Simulation summary

1. Ca₂(CN₂)Cl₂ (C2/m, monoclinic): r²SCAN volume 18.3 Å³/atom
2. olivine-type Ca₂SnS₄: r2SCANh volume 26.8 Å³/atom
3. TlLu2CuS4 (R3m): r2SCAN+rVV10 volume 21.8 Å³/atom
4. Na₄Ge₂Te₅ (P1̄, triclinic): r2SCAN+rVV10 volume 30.5 Å³/atom; vs observed: volume = 31.18 Å³/atom (diffraction)
5. bromine monochloride (Cmcm, orthorhombic): HSEsol volume 31.6 Å³/atom
6. Ca2CdTeO6 (P21/c): r2SCANh volume 12.7 Å³/atom
7. Cs₂CdCrCl₆ (P4₂/mnm, tetragonal): GGA-PBE volume 29.3 Å³/atom
8. CaAs2O6 (P-31m): r2SCAN+rVV10 volume 11.4 Å³/atom
9. CaGd₂Te₂S₂ (R3̄m, rhombohedral): r2SCAN+D3 volume 28.2 Å³/atom
10. Cs₂AcBr₅ (Cmcm, orthorhombic): GGA-PBE volume 45.3 Å³/atom
11. Mn₆PtAu₂ (Immm, orthorhombic): r²SCAN volume 15.3 Å³/atom
12. Sc₂RhPb (Fm3̄m, cubic): GGA-PBEsol volume 19.6 Å³/atom
13. Ta₄Fe₃ (P6/mmm, hexagonal): r²SCAN volume 15.0 Å³/atom
14. potassium beryllium phosphate (Pna2₁, orthorhombic): r²SCAN volume 12.5 Å³/atom; vs observed: volume = 12.51 Å³/atom (diffraction)
15. ZnSiTe₃ (Pcca, orthorhombic): r2SCAN+rVV10 volume 32.2 Å³/atom
16. Li₂BeCl₄ (Fd3̄m, cubic): r²SCAN volume 17.6 Å³/atom
17. Th(PO₄)F (P2₁/m, monoclinic): r²SCAN volume 14.9 Å³/atom
18. Ni₈O₉ (P3̄1m, trigonal): r2SCAN+U volume 9.4 Å³/atom
19. InPaF₆ (P4₂/m, tetragonal): r²SCAN volume 17.6 Å³/atom
20. KCr₂OF₅ (P4/mmm, tetragonal): GGA-PBE volume 13.3 Å³/atom
21. BaSrFe₂O₆ (R3̄m, rhombohedral): PBE+U volume 13.0 Å³/atom
22. TlIrCl₆ (F4̄3m, cubic): r²SCAN volume 28.3 Å³/atom
23. SrCa₂MoO₆ (R3, rhombohedral), spin polarization neglected: r²SCAN volume 13.5 Å³/atom
24. zinc molybdate (C222₁, orthorhombic): r²SCAN volume 25.3 Å³/atom; vs observed: ZnMoO4 (P-1): volume = 14.27 Å³/atom (diffraction)